At the MS2 level, MgYPdCu in F4̄3m shows a cell volume per atom of 18.4 Å^3/atom.
At the DFT-PBEsol level, LT-ZrMo₂O₈ (-1.6% (001) biaxial strain) shows an average high-frequency dielectric constant of 3.800 and a n_avg (long-wavelength limit, mean over directions) of 1.949.
According to rVV10, Ti₂Sn₂PtS₁₀ in P3̄m1 has a softest optical mode frequency at q = 0 (negative if unstable) of 14.39 1/cm.
At the DFT-r2SCAN level, HfNb₂N in P4/nmm shows a density of states within about 0.2 eV of the Fermi energy of 0.747 states/eV per atom.
According to optB88-vdW, zinc-blende AlAs in F-43m (+1.5% uniaxial strain along [110]) has a cell volume per atom of 23.6 Å^3/atom. Experiment gives unstrained AlAs (F-43m) a volume of 22.67 Å³/atom (diffraction).
According to DFT-PBEsol, AuCuCoSn in P3m1 has a Debye characteristic temperature from elastic data of 166.4 K.
According to BEEF-vdW, MgSiAs₂ in Cm has a formation energy from the elements of -0.25 eV per atom.
At the DFT-PBEsol level, Cr2Mn3Al in P4/mmm (+3% biaxial strain in the (001) plane) shows a density of states within about 0.2 eV of the Fermi energy of 0.778 states/eV per atom, a strain energy per atom of 30.71 meV per atom and a mean in-plane stress σ_∥ (positive = tensile) of 14.05 GPa.
According to SCAN, CaAg₅Si in P4/mmm (lattice parameters set to CaPd₅Si values) has a density of states within about 0.2 eV of the Fermi energy of 0.339 states/eV per atom.
According to PET-OMAD-S+D3(BJ) (machine-learned potential), ordered CuGa₀.₅Al₀.₅Te₂ in I4̄ (remark: doubtful) has an isotropic average of the lattice thermal conductivity tensor at 300 K of 9.229 W/m·K, a lattice thermal conductivity κ_⊥ (normal to c) at 300 K of 9.487 W/m·K, a lattice thermal conductivity in the c direction at 300 K of 8.712 W/m·K and an orientation-averaged phonon thermal conductivity at 300 K for isotopically pure material of 9.413 W/m·K.
According to AM05, B1 ZrN (-0.8% (111) biaxial strain) has a density of states within about 0.2 eV of the Fermi energy of 0.320 states/eV per atom, a mean carrier speed at the Fermi energy of 10.36 10⁵ m/s, a strain energy per atom of 2.014 meV per atom and a mean in-plane stress σ_∥ (positive = tensile) of -3.436 GPa.
According to PBEsol on HSE06 bands with spin–orbit coupling, ordered Mg₀.₅Cd₀.₅O in R3m has a μ_n (directional avg., T = 300 K) of 200.7 cm²/Vs, an electron mobility in the ab plane at 300 K of 188.3 cm²/Vs and an electron mobility μ_e in the c direction at 300 K of 225.3 cm²/Vs.
According to DFT-PBEsol, ordered Mg₀.₂₅Zn₀.₇₅S₀.₇₅Te₀.₂₅ in P3m1 has a second-order elastic constant C44 of 16.54 GPa, a Poisson's ratio (Hill) of 0.335, a polycrystalline longitudinal sound velocity of 4.709 km/s, a transverse elastic wave velocity in the polycrystal of 2.348 km/s and a Debye characteristic temperature from elastic data of 279.6 K.
According to WC, CdHfN₂ in I4₁/amd has an effective mass of electrons of 0.20 m_e.
According to DFT-r2SCAN, MoNbW₂C₂ in Pm has a ⟨d_NN⟩ (Mo site, 3-fold coordination) of 2.124 angstrom.
At the HISS level, ordered Al₀.₆In₀.₄P₀.₈Sb₀.₂ in P1 shows a Vickers hardness H_V from an empirical formula of 6.688 GPa, a polycrystalline longitudinal sound velocity of 5.966 km/s, a transverse elastic wave velocity in the polycrystal of 3.368 km/s and a Debye characteristic temperature from elastic data of 388.5 K.
At the DFT-r2SCAN level, LaIrGa₃ in I4mm shows a formation energy from the elements of -0.74 eV per atom.
According to SCAN, TaRhIr₂ in P4/mmm (lattice parameters set to TaRhNi₂ values) has a calculated bandgap energy of 0.00 eV.
According to DFT-HSE06, BaSrW2O8 in I-4m2 has a calculated E_g^dir of 6.221 eV.
According to optB88-vdW, Nb₂Pt in P4/nmm has a density of states within about 0.4 eV of the Fermi energy of 0.823 states/eV per atom.
At the MACE-MPA-0 (machine-learned potential) level, TaV₃Si₂C₂ in P3m1 shows a second-order elastic constant C44 of 142.6 GPa, a Poisson's ratio (Hill) of 0.275, a polycrystalline longitudinal sound velocity of 6.954 km/s, a transverse elastic wave velocity in the polycrystal of 3.873 km/s and a Debye characteristic temperature from elastic data of 561.3 K.
At the DFT-PBEsol level, ordered Fr₃SeI₀.₅Br₀.₅ in P6̄m2 (+2% (0001) biaxial strain) shows a cell volume per atom of 57.7 Å^3/atom.
According to DFT-PBEsol, KLaSrF₆ in P3 has a cell volume per atom of 15.0 Å^3/atom.
According to DFT-HSE06, K2PdPt2Te4 in Fmmm has a calculated bandgap energy of 1.08 eV.